GFN1-xTB (tight binding) gives BP (space group P63/mmc) (remark: doubtful) an electron effective mass of 0.26 m_e. Experiment gives BP (zincblende, F-43m) an electron mass of 0.67 m_e (300 K).
DFT-PBEsol gives RuAgF6 (space group R-3) (-2.4% uniaxial strain along [0001]) (remark: doubtful) a directionally averaged hole effective mass (harmonic mean) of 3.430 m_e.
DFT-PBEsol gives KNaSrCaI6 (space group #146) ([11-20] axis strained by +2%, remaining dimensions unchanged) a strain energy E_s of 1.061 meV atom⁻¹ and a uniaxial normal stress (compression negative) of 0.441 GPa.
PET-OMat-S (machine-learned potential) gives manganese nickel silicide (MnNiSi4) (space group #123) an E_f of -0.28 eV per atom.
DSH gives GeAt2 (space group #186) a theoretical energy band gap of 1.93 eV.
DFT (LDA) gives CaGaAlSe3Te (space group #1) a theoretical energy band gap of 1.99 eV.
DFT-PBEsol gives CuSn3 (space group Pm-3m) (on the lattice of CuIn3) (remark: doubtful) an electronic DOS in a window of about ±0.2 eV centered on the Fermi energy of 0.312 states/eV per atom and an average Fermi velocity of 10.22 10⁵ m/s.
SevenNet-l3i5 (machine-learned potential) predicts that ZnHg4Se2Te3 (space group I-4m2) (on the lattice of CdHg4Se2Te3) has an elastic modulus C44 of 18.71 GPa, a Poisson's ratio ν_H in the Hill approximation of 0.311, a polycrystalline longitudinal sound velocity of 2.719 km/s, a transverse wave speed c_T in a polycrystalline solid of 1.423 km/s and a θ_D from elastic constants of 145.7 K.
vdW-DF3-opt2 gives ordered InAs0.5P0.5 (space group #123) a theoretical energy band gap of 0.00 eV.
DFT-HSE06 gives Al5As2Sb3 (space group R-3m) (remark: doubtful: it includes the strain energy of another functional's geometry) an E_f of -0.10 eV per atom.
PET-OMAD-S (machine-learned potential) predicts that rocksalt GaN (space group #225) has an E_f of -0.18 eV per atom. Experiment gives GaN (P63mc) a formation enthalpy of -160 kJ/mol, or -0.81 eV/atom (298 K, thermochemical tables).
SCAN+rVV10 predicts that BaMgPF (space group P4/nmm) has a volume of 21.8 Å³/atom.